Computed values

MgBe3SeTe3 [Amm2] by r2SCAN => atomic volume 24.0 Å³/atom
Co2NiAg3 [P3m1], -1% biaxial strain in the (0001) plane by EAM (force field) => atomic volume 14.2 Å³/atom
V6RuCo [Pm-3] by BEEF-vdW => atomic volume 13.1 Å³/atom
Al8CoCuNi4 [P2/m] by r2SCAN => atomic volume 13.0 Å³/atom
FOP [P21] by PET-MAD-S 1.6+D3(BJ) (machine-learned potential) => atomic volume 15.1 Å³/atom
CdSZr3 [Cmcm] by r2SCAN+D3(BJ)-ATM => atomic volume 20.8 Å³/atom
N4Sn3Y [P63/mmc] by HSE06 => atomic volume 14.4 Å³/atom
Hg6SSeTe4 [P3m1] by SCAN => atomic volume 31.9 Å³/atom
SrB2S4 [R-3], +2% biaxial strain in the (0001) plane by PBEsol => atomic volume 22.2 Å³/atom; vs experimental value: unstrained SrB2S4 (R-3): volume 21.93 Å³/atom (diffraction)
calcium metavanadate [P-31m] by r2SCAN => atomic volume 11.8 Å³/atom
AgCuBi [I4/mmm], -2.4% uniaxial strain along [100] by r2SCAN => atomic volume 20.0 Å³/atom
La3PSb5Y3 [P1] by PET-MAD-S 1.6 (machine-learned potential) => atomic volume 31.2 Å³/atom
tricopper antimonide [P63/mmc] by r2SCAN => atomic volume 14.6 Å³/atom
ordered Mg0.5Cd0.5S [P3m1] by MS1 => atomic volume 24.3 Å³/atom
Ag3POTe3 [Cm] by MACE-MPA-0 (machine-learned potential) => atomic volume 27.6 Å³/atom
Pd2Si [P63/mmc] by PBEsol => atomic volume 13.9 Å³/atom; vs experimental value: Pd2Si (P-62m): volume 13.94 Å³/atom (diffraction)
CuHfRu2 [P4/mmm] by LAK => atomic volume 15.2 Å³/atom
Cr2Mo3 [P4/mmm] by PET-OMat-S (machine-learned potential) => atomic volume 14.2 Å³/atom
NdNiO2 [P4/mmm] by r2SCAN (remark: doubtful) => atomic volume 12.5 Å³/atom; vs experimental value: volume 12.61 Å³/atom (diffraction)
ilmenite-type zinc metasilicate [R-3], +2.4% uniaxial strain along [0001] by r2SCAN => atomic volume 9.2 Å³/atom; vs experimental value: unstrained ZnSiO3 (C2/c): volume 11.05 Å³/atom (diffraction)
MoIrCo5Al [Amm2], -1% biaxial strain in the (100) plane by r2SCAN => atomic volume 11.5 Å³/atom
titanium(III) oxychloride [Pmmn], -1.5% uniaxial strain along [010] by r2SCAN+D3(BJ) => atomic volume 15.9 Å³/atom; vs experimental value: unstrained TiOCl (Pmmn): volume 17.14 Å³/atom (diffraction)
CdCo2In2MgNi2 [P-4m2] by r2SCAN (remark: doubtful) => atomic volume 14.9 Å³/atom
arsenic trisulfide [P-1], +1% uniaxial strain along [010] by rev-vdW-DF2 => atomic volume 24.3 Å³/atom; vs experimental value: unstrained As2S3 (P-1): volume 24.42 Å³/atom (diffraction)